DFT results

Q: What does revPBE give for ZrLaNO2 (Pmma) (at 2.5 GPa) (remark: doubtful)?
A: The directionally averaged hole effective mass (harmonic mean) is 0.618 m₀.

Task: estimate the r2SCAN result for Pb2ZrTiO6 (P4/mmm) (at 6 GPa).
Answer: directionally averaged hole effective mass (harmonic mean) 0.452 m₀

Q: What does GLLB-SC give for BeBrCl (Ima2) (remark: doubtful)?
A: The directionally averaged hole effective mass (harmonic mean) is 1.803 m₀.

Q: What does optB88-vdW give for α-MoTe2?
A: The directionally averaged hole effective mass (harmonic mean) is 1.355 m₀.

Task: estimate the WC result for HfSiO4 (P-421m) (at 10 GPa).
Answer: directionally averaged hole effective mass (harmonic mean) 2.091 m₀

Task: estimate the PBE+D3(BJ) result for InBPSb (R3m).
Answer: directionally averaged hole effective mass (harmonic mean) 0.152 m₀

Q: What does TPSS give for Ga2YLaO6 (P4/mmm) (remark: doubtful)?
A: The directionally averaged hole effective mass (harmonic mean) is 0.850 m₀.

Task: estimate the PBEsol result for Lu2S3 (R-3c) (-2% uniaxial strain along [11-20]).
Answer: directionally averaged hole effective mass (harmonic mean) 0.519 m₀, strain energy 2.070 meV per atom and applied uniaxial stress (σ > 0 for tension) -1.353 GPa

Task: estimate the WC result for 3R-AlCuO2 (+1.6% biaxial strain in the (0001) plane, other dimensions held) (remark: doubtful).
Answer: directionally averaged hole effective mass (harmonic mean) 1.750 m₀
In the lab, unstrained AlCuO2 (delafossite 3R, R-3m) shows a hole mass of 0.9 m_e (single crystal, in the basal plane, 300 K, ARPES).

Q: What does PBEsol give for Mg4CdZnAs4 (Pm) (-1% biaxial strain in the (100) plane)?
A: The directionally averaged hole effective mass (harmonic mean) is 0.236 m₀, the strain energy is 1.423 meV per atom and the average in-plane stress (σ_xx + σ_yy)/2 (tensile > 0) is -1.049 GPa.

Q: What does PBE+D3(BJ) give for AgBiSeTe (R3m)?
A: The directionally averaged hole effective mass (harmonic mean) is 0.257 m₀.

Task: estimate the r2SCAN result for t-ZrO2 (remark: doubtful).
Answer: directionally averaged hole effective mass (harmonic mean) 1.520 m₀ and C33 297.8 GPa

Q: What does LDA give for ordered WS0.75Se1.25 (P3m1)?
A: The directionally averaged hole effective mass (harmonic mean) is 0.884 m₀.

Task: estimate the PBEsol result for Al3YB2N6 (P3m1).
Answer: directionally averaged hole effective mass (harmonic mean) 0.757 m₀

Task: estimate the LDA result for B6N5As (R32).
Answer: directionally averaged hole effective mass (harmonic mean) 0.412 m₀

Task: estimate the PBEsol result for chalcopyrite AgInS2 (I-42d) (-2% biaxial strain in the (110) plane) (remark: doubtful: the gap is so narrow that the bands may be inverted).
Answer: directionally averaged hole effective mass (harmonic mean) 0.160 m₀

Q: What does LAK give for WHfO5 (I4mm) (remark: doubtful)?
A: The directionally averaged hole effective mass (harmonic mean) is 1.595 m₀.

Task: estimate the WC result for K2TaNbO6 (P4/mmm) (+4.5% shear strain between [110] and [001]) (remark: doubtful).
Answer: directionally averaged hole effective mass (harmonic mean) 1.494 m₀

Task: estimate the r2SCAN+rVV10 result for HfZr3O8 (P-4m2) (remark: doubtful).
Answer: directionally averaged hole effective mass (harmonic mean) 1.617 m₀

Q: What does PBEsol give for Zr2PbBaO6 (I-42m)?
A: The directionally averaged hole effective mass (harmonic mean) is 1.150 m₀.

Q: What does SCAN give for TiWO5 (I4mm) (remark: doubtful)?
A: The directionally averaged hole effective mass (harmonic mean) is 1.459 m₀.

Task: estimate the LDA result for Rb2S3 (Cmc21) (-0.5% biaxial strain in the (100) plane) (remark: doubtful: the differences between the cells may be largely numerical noise or rounding).
Answer: directionally averaged hole effective mass (harmonic mean) 3.011 m₀

Q: What does LDA give for Zr2Sn2SSe7 (P3m1) (remark: doubtful: the gap is so narrow that the bands may be inverted)?
A: The directionally averaged hole effective mass (harmonic mean) is 0.270 m₀.

Q: What does r2SCAN give for Sn2Pb3Se2Te3 (I4mm) (+1.5% uniaxial strain along [110])?
A: The directionally averaged hole effective mass (harmonic mean) is 0.135 m₀.